Calculated properties

MACE-MPA-0 (machine-learned potential) run on ZrPd2Cu (space group I4/mmm) finished: shear modulus (Hill average) = 61.75 GPa, Young's modulus (Hill average) = 164.2 GPa, elastic constant C11 = 212.2 GPa, elastic constant C12 = 141.5 GPa, elastic constant C13 = 130.1 GPa, elastic constant C33 = 216.4 GPa
GGA-PBEsol run on Sc6AlN7 (space group I4/mmm) finished: elastic constant C44 = 175.3 GPa, Poisson's ratio (Hill average) = 0.192, longitudinal speed of sound in a polycrystal = 10.04 km/s, transverse speed of sound in a polycrystal = 6.199 km/s, elastic Debye temperature = 920.8 K
GGA-PBEsol run on vacancy-ordered double perovskite rubidium hexachlorostannate(IV) finished: lowest optical phonon at the zone centre (negative if imaginary) = 17.93 cm⁻¹, mean electronic relative permittivity = 2.962, long-wavelength refractive index (mean over directions) = 1.721, birefringence (extraordinary less ordinary index) = 0.000; vs measured: refractive index 1.665 (powder, at 589 nm, grain immersion in white light)
PET-MAD-S 1.6 (machine-learned potential) run on LiZn2AlSe4 (space group I-4) finished: bulk modulus = 50 GPa
r2SCAN+D3(BJ) run on BiSbAs2 (space group R3m), +0.5% strain applied along the [1-100] axis finished: lowest optical phonon at the zone centre (negative if imaginary) = 45.72 cm⁻¹
PBEsol+DMFT run on TiSi2C3 (space group Pmm2), on the lattice of ZrSi2C3 finished: largest lasting moment of a d shell in the paramagnet = 0.000 μB, largest instantaneous moment of a d shell = 1.427 μB
DFT-LDA run on Ag2FeInO4 (space group C2/m) (remark: doubtful: it includes the strain energy of another functional's geometry) finished: formation energy = -1.12 eV per atom
Stillinger-Weber (force field) run on CdHgZn2S4 (space group R3m), -1.5% strain applied along the [11-20] axis (remark: without LO-TO splitting) finished: highest zone-center phonon = 454 cm⁻¹
rev-vdW-DF2 run on Mo8FeW (space group P-1) (remark: not the ground state) finished: magnetic moment = 0.26 μB per atom
r²SCAN run on BeCdZn2S4 (space group Amm2) (remark: without LO-TO splitting) finished: highest zone-center phonon = 485 cm⁻¹
r²SCAN run on PtPdCo2 (space group Cmmm) finished: volume = 13.2 Å³ per atom
HSE run on gadolinium orthovanadate (GdVO4) (space group P4/nbm), -2% strain applied along the [110] axis finished: volume = 12.0 Å³ per atom; vs measured: unstrained GdVO4 (I41/amd): volume 13.86 Å³/atom (293 K, diffraction)
GFN1-xTB (tight binding) run on ordered Sn0.1Ge0.3Si0.6 (space group I-4m2), -2% strain applied along the [110] axis (remark: without LO-TO splitting) finished: highest zone-center phonon = 466 cm⁻¹
r2SCAN+SOC run on Ta3ZrW2 (space group P4/mmm) finished: volume = 18.0 Å³ per atom
GGA-PBEsol run on MgLi2SiSe4 (space group Pmn21) finished: shear modulus (Hill average) = 12.96 GPa, Young's modulus (Hill average) = 34.68 GPa, Poisson's ratio (Hill average) = 0.338, longitudinal speed of sound in a polycrystal = 3.941 km/s, transverse speed of sound in a polycrystal = 1.949 km/s
SevenNet-0 (machine-learned potential) run on Fe2Co3Pt (space group P4mm) (remark: doubtful: it relaxed to a cell whose proportions differ from the given one's by over 8%) finished: shear modulus (Hill average) = 78.83 GPa, Young's modulus (Hill average) = 194.8 GPa, elastic constant C11 = 220.3 GPa, elastic constant C12 = 37.58 GPa, elastic constant C13 = 97.97 GPa, elastic constant C33 = 201.9 GPa
PBE0-1/3 run on ordered Ba0.5Sr0.5O2 (space group Amm2) finished: calculated band gap = 5.68 eV
r²SCAN run on PdCu3 (space group P63/mmc) finished: volume = 12.4 Å³ per atom; vs measured: PdCu3 (P4/mmm): volume 12.50 Å³/atom (diffraction)
GGA-PBEsol run on Ag3VTe4 (space group P-43m) finished: volume = 31.3 Å³ per atom
HSE run on Ti3C (space group Immm) finished: density of states within about 0.2 eV of the Fermi level = 0.608 states/eV per atom, mean Fermi velocity = 3.533 10⁵ m/s
r²SCAN run on InGaAl2Sb4 (space group I-4) (remark: doubtful) finished: mean lattice thermal conductivity at 300 K = 19.41 W/(m K), lattice thermal conductivity along the c axis at 300 K = 18.33 W/(m K), mean lattice thermal conductivity at 300 K with a single isotope of each element = 19.63 W/(m K)
GGA-PBEsol run on PtCu3 (space group I4/mmm) finished: bulk modulus = 197 GPa
PET-OMAD-S (machine-learned potential) run on In4PAsBi2 (space group P-42m) finished: volume = 31.9 Å³ per atom
PET-OMat-S (machine-learned potential) run on ScNiGa5 (space group P4/mmm) finished: formation energy = -0.43 eV per atom